* Cu2CdSiS4 [Pmn21]: r2SCAN+D3(BJ)-ATM average volume per atom 18.9 A^3/atom; vs measured: volume 19.24 Å³/atom (diffraction)
* ordered Hf<sub>0.5</sub>Zr<sub>1.5</sub>Hg [P4mm]: PET-OMAD-S (machine-learned potential) E<sub>form</sub> -0.23 eV/atom
* AgAl2O3Br [Cm], on the lattice of AgAl2O3I: DFT-r2SCAN average nearest-neighbor distance 1.947 Å, average nearest-neighbor distance at the 2-coordinate Br site 2.590 Å
* tetragonal PbTiO<sub>3</sub>, +1% uniaxial strain along [100]: mBEEF calculated VBM–CBM gap 2.41 eV
* Mo1 Ni2 Ru1 [P4/mmm]: BLYP mean density of states in a window of roughly ±0.2 eV centred on E<sub>F</sub> 1.725 states/eV per atom, ⟨v<sub>F</sub>⟩ 2.403 10⁵ m/s
* Re1 Se2 Te2 W1 [P3m1]: r2SCAN+rVV10 magnetization M 0.16 μ_B/atom
* Mo3 Ta1 Ti1 [I4mm]: optB88-vdW (remark: doubtful: it includes the strain energy of another functional's geometry) E<sub>form</sub> -0.16 eV/atom
* Hf3Sb [Pm-3m]: PET-OMat-S (machine-learned potential) E<sub>form</sub> -0.23 eV/atom
* ordered Cd<sub>0.75</sub>Zn<sub>0.25</sub>S [P-4m2]: LAK (remark: doubtful: it includes the strain energy of another functional's geometry) E<sub>form</sub> -0.96 eV/atom
* Br4 Cl1 Cs2 I1 Ti1 [I4mm]: DFT-PBEsol calculated VBM–CBM gap 1.06 eV
* Ir3 Ta1 Ti4 [I4/mmm]: DFT-PBEsol mean density of states in a window of roughly ±0.2 eV centred on E<sub>F</sub> 0.476 states/eV per atom, G<sub>VRH</sub> 80.34 GPa, Young's modulus (Voigt–Reuss–Hill average) 215.5 GPa, elastic stiffness c11 346.7 GPa, elastic stiffness c12 166.2 GPa, elastic stiffness c13 162.4 GPa
* ordered Mg<sub>0.4</sub>Cd<sub>0.6</sub>Se<sub>0.4</sub>Te<sub>0.6</sub> [Imm2]: DFT-PBEsol (remark: without LO-TO splitting) ω<sub>max</sub>(Γ) 288 1/cm
* Ge3 O9 Si1 Sn1 [C2]: DFT-HSE06 (remark: doubtful) electron effective mass 1.73 mₑ
* Cu1 La1 Y2 [P4mm]: DFT-HSE06 wavenumber of the lowest-lying optical phonon at the Brillouin zone centre (negative if imaginary) 68.57 1/cm
* ordered WS<sub>0.5</sub>Se<sub>1.5</sub> [P-3m1]: DFT-HSE06 (remark: doubtful: it includes the strain energy of another functional's geometry) E<sub>form</sub> -0.35 eV/atom
* Ta3Nb2 [R-3m], on the lattice of Ta3Mo2: DFT-r2SCAN average nearest-neighbor distance 2.763 Å, average nearest-neighbor distance at the 8-coordinate Nb site 2.787 Å